DFT results

HSE06@PBE gives Al1 As1 B1 Bi1 [R3m] (in the unit cell of BAlAsSb) a calculated band gap Eg of 1.0 eV. hybrid DFT (HSE06) predicts that O3 Sr1 Ti1 [P4mm] has a calculated band gap Eg of 3.2 eV. Experiment gives O3 Sr1 Ti1 (Pm-3m) a band gap of 3.2 eV (bulk). DFT-PBE predicts that Ga1 Lu2 O6 Sc1 [P6̄m2] has a calculated band gap Eg of 3.0 eV. B3LYP gives In1 N2 Sc1 [P3m1] (+1.5% (0001) biaxial strain, out-of-plane dimension fixed) a calculated band gap Eg of 2.8 eV. PBE0@PBE predicts that Mo1 Se1 Te1 [P6̄m2] (+2% isotropic strain within the (0001) plane) has a calculated band gap Eg of 1.5 eV. PBE0 gives As1 Bi1 Ga2 [P3m1] a calculated band gap Eg of 0.0 eV. HSE06@PBE predicts that As1 Ba1 Ca2 P1 [P4mm] (+0.8% isotropic strain within the (100) plane) has a calculated band gap Eg of 2.2 eV. HSE06@PBE predicts that Al1 O3 Y1 [R3̄c] (+1.5% isotropic strain within the (0001) plane) has a calculated band gap Eg of 6.8 eV. DFT-PBE predicts that Al4 W1 [Cm] (+1% (010) biaxial strain, out-of-plane dimension fixed) has a calculated band gap Eg of 0.0 eV. DFT (r2SCAN) predicts that C4 Si3 Ti1 [P3m1] has a calculated band gap Eg of 1.2 eV. optB86b-vdW gives C4 Ta3 Zr1 [Pmmm] a calculated band gap Eg of 0.0 eV. DFT (r2SCAN) predicts that Mn2CoNi [P2/m] (+2.4% biaxial strain in the (001) plane, other dimensions held) has a calculated band gap Eg of 0.0 eV. DFT (r2SCAN) predicts that Au5 Br4 H1 [I4/mmm] (remark: doubtful: the gap is so narrow that the bands may be crossed or inverted) has a calculated band gap Eg of 0.1 eV. DFT-PBEsol predicts that As1 Pt1 [P6₃/mmc] has a calculated band gap Eg of 0.0 eV. WC gives cubic perovskite PbSnO₃ a calculated band gap Eg of 1.3 eV. In experiments on PbSnO3 (Fd-3m), the band gap is 2.8 eV (powder, UV-vis diffuse reflectance). GW (G₀W₀@LDA) predicts that cubic BaZrO₃ (uniaxially strained by +2.4% along [111]) has a calculated band gap Eg of 4.8 eV. Measurements on unstrained BaZrO3 (perovskite, Pm-3m) find a band gap of 5.0 eV (powder, optical spectroscopy). DFT (r2SCAN) gives C5 Hf2 Ta3 [I4/mmm] (in the unit cell of Ta₃Ti₂C₅) a calculated band gap Eg of 0.0 eV. GW (G₀W₀@PBE) predicts that S [P3₁21] has a calculated band gap Eg of 4.3 eV. Experimentally, S (Fddd) has a band gap of 2.65 eV (direct). DFT (r2SCAN) gives Al1 Ga1 S3 [Cc] (+1.5% isotropic strain within the (001) plane) a calculated band gap Eg of 2.7 eV. DFT (r2SCAN) predicts that S4 W1 Zr1 [Pc] has a calculated band gap Eg of 0.0 eV. DFT (LDA) gives MgSnS2 [P4/mmm] (on the lattice of MgSnSe2) a calculated band gap Eg of 0.0 eV. PBE0 gives Ge1 Sn1 Te2 [Cm] (+2.25% (001) biaxial strain, out-of-plane dimension fixed) a calculated band gap Eg of 1.2 eV. HSE06@PBE gives K2 Nb1 O6 Ta1 [P4/mmm] a calculated band gap Eg of 3.5 eV. In the lab, KTa0.5Nb0.5O3 (alloy) shows a band gap of 3.6 eV. DFT-PBEsol predicts that Au1 Ga1 Te2 [I4/mcm] (in the unit cell of InGaTe₂) has a calculated band gap Eg of 0.0 eV. DFT (r2SCAN) gives Al1 In1 O3 [R3c] a calculated band gap Eg of 2.9 eV. HSE06@PBE predicts that Cd2 Mg2 S1 Se1 Te2 [Pmm2] (+0.5% isotropic strain within the (001) plane) has a calculated band gap Eg of 1.9 eV. HSE06@PBE predicts that CuAu-ordered GaAlN2 [P-4m2] (-2% biaxial strain in the (001) plane) has a calculated band gap Eg of 4.1 eV. rSCAN gives CuBiH4 [Cmmm] a calculated band gap Eg of 0.0 eV. WC predicts that Mo1 W1 [Cmme] (+1% isotropic strain within the (010) plane) has a calculated band gap Eg of 0.0 eV. DFT-PBEsol gives Au1 Nd1 Pb1 [P6₃mc] (in the unit cell of NdAuSn) a calculated band gap Eg of 0.0 eV. r2SCANh predicts that Hg4 Mg1 Se1 Te4 [I4̄] (ε = +1.5% along [110], all other strain components zero) has a calculated band gap Eg of 0.4 eV. DFT-PBE predicts that Au2 Co1 Fe3 [P3m1] has a calculated band gap Eg of 0.0 eV.